First-principles data

* Ti<sub>3</sub>NiSi<sub>4</sub> [Pmc2<sub>1</sub>], -0.5% biaxial strain in the (001) plane: PBE a-axis lattice constant 3.629 Å, unit cell dimension b 9.568 Å, unit-cell edge length c 6.595 Å, density 4.564 g/cm^3, average distance from each atom to its closest neighbor 2.437 Å, d<sub>min</sub>(Si–first shell) 2.376 Å
* rutile titania [P4<sub>2</sub>/mnm], +2.4% biaxial strain in the (001) plane: r²SCAN atomic volume 11 Å^3/atom [experiment: unstrained TiO2 (P42/mnm): volume = 10.41 Å³/atom (diffraction)]
* Hf2ZrTi2N5 [I4/mmm], -1.5% biaxial strain in the (001) plane: PBEsol strain along the (001) plane normal 0.616 %
* CoAlNi [P3m1]: PBEsol average Fermi velocity 2.128 10⁵ m/s, spin polarization near E<sub>F</sub> -35.23 %, max. atomic spin moment m<sub>s</sub> 1.054 μ_B, free-carrier plasma energy averaged over all directions 4.359 eV, ħω_p,ab 4.483 eV, Drude plasma frequency for light polarized along c 4.099 eV
* TiNbAl<sub>2</sub> [Pmmm]: MACE-MPA-0 (machine-learned potential) lowest Γ-point phonon frequency excluding acoustic modes (imaginary reported as negative) 99.54 cm-1
* Ta<sub>2</sub>NbC<sub>3</sub> [Immm]: revPBE DOS within ~0.2 eV of E<sub>F</sub> 0.311 states/eV per atom
* Hf3ZrN4 [C2/m], -3% biaxial strain in the (010) plane: PBE atomic volume 11 Å^3/atom
* Ta<sub>3</sub>V<sub>7</sub>Ge<sub>6</sub> [P-62m], +4.5% biaxial strain in the (10-10) plane: SevenNet-0 (machine-learned potential) total energy per atom referenced to zero strain 39.16 meV per atom, average in-plane stress (σ<sub>xx</sub> + σ<sub>yy</sub>)/2 (tensile > 0) 8.857 GPa
* ringwoodite (magnesium orthosilicate): GLLB-SC computed lowest direct bandgap 8.738 eV [experiment: Mg2SiO4 (forsterite, Pnma): band gap = 7.8 eV]
* 21R-SiC [R3m], -1% uniaxial strain along [1-100]: MACE-MPA-0 (machine-learned potential) total energy per atom referenced to zero strain 1.334 meV per atom, applied uniaxial stress (σ > 0 for tension) -4.035 GPa
* M-yttrium tantalate: r²SCAN energy relative to the P-4m2 phase -233.2 meV per atom
* Ba<sub>3</sub>HfTi<sub>2</sub>O<sub>9</sub> [Amm2], +2% uniaxial strain along [001]: PBE (remark: doubtful) directionally averaged hole effective mass (harmonic mean) 1.716 m₀
* CrMoO6 [Amm2], on the lattice of WMoO6: rev-vdW-DF2 (remark: doubtful) average distance from each atom to its closest neighbor 1.773 Å, ⟨d⟩ from the Cr site to its 5 NNs 1.846 Å
* anti-K2NiF4-type Ca<sub>4</sub>P<sub>2</sub>O: PBE effective mass of electrons 0.28 m₀
* YLuSi<sub>2</sub>O<sub>7</sub> [C2], +1% uniaxial strain along [001]: PBE directionally averaged hole effective mass (harmonic mean) 2.671 m₀, total energy per atom referenced to zero strain 0.515 meV per atom, applied uniaxial stress (σ > 0 for tension) 1.263 GPa
* Mn<sub>2</sub>Fe<sub>2</sub>PdNi<sub>11</sub> [Amm2], -1% biaxial strain in the (100) plane: PBEsol computed bandgap 0.0 eV
* rock-salt zirconium monocarbide: r²SCAN ΔE<sub>f</sub> -1.1 eV per atom [experiment: formation enthalpy = -0.9566 eV/atom (cubic, NaCl-type)]
* nickel digermanide (NiGe<sub>2</sub>) [Cmce], -1% biaxial strain in the (001) plane: PBEsol DOS within ~0.4 eV of E<sub>F</sub> 0.361 states/eV per atom, average in-plane stress (σ<sub>xx</sub> + σ<sub>yy</sub>)/2 (tensile > 0) -2.463 GPa
* Mg2AsCl [R3m], +2.25% uniaxial strain along [0001]: PET-OMAD-S+D3(BJ) (machine-learned potential) (remark: doubtful: it relaxed to a cell whose proportions differ from the given one's by over 8%) total energy per atom referenced to zero strain 0.923 meV per atom, applied uniaxial stress (σ > 0 for tension) 0.518 GPa
* altaite (lead(II) telluride): revPBE longitudinal sound velocity v<sub>l</sub> (polycrystalline) 2.928 km s⁻¹, transverse sound velocity v<sub>t</sub> of the polycrystalline aggregate 1.723 km s⁻¹, θ<sub>D</sub>^el 171.9 K [experiment: longitudinal speed of sound = 2910 m/s, or 2.91 km/s (rock-salt, ultrasonic), transverse speed of sound = 1610 m/s (300 K, ultrasonic pulse-echo), Debye temperature = 130 K (calorimetric)]
* PbCaZr<sub>2</sub>O<sub>6</sub> [P4/mmm]: PBE (remark: doubtful) effective mass of electrons 0.70 m₀
* CdSnPBi [R3m]: PET-OMAD-S (machine-learned potential) Hill-averaged shear modulus G<sub>H</sub> 12.34 GPa, Young's modulus (Voigt–Reuss–Hill average) 33.55 GPa, C<sub>11</sub> 77.29 GPa, C<sub>12</sub> 37.16 GPa, C<sub>13</sub> 19.18 GPa, C<sub>33</sub> 59.78 GPa
* hexagonal InGaO<sub>3</sub> [P6<sub>3</sub>/mmc], +3% uniaxial strain along [0001], other dimensions held: PBE0@PBE computed lowest direct bandgap 3.821 eV [experiment: unstrained InGaO3 (β-Ga2O3 type, C2/m): band gap = 3.3 eV (approximate)]
* LiAsF6 [R-3], -2% uniaxial strain along [11-20]: PBEsol atomic volume 12 Å^3/atom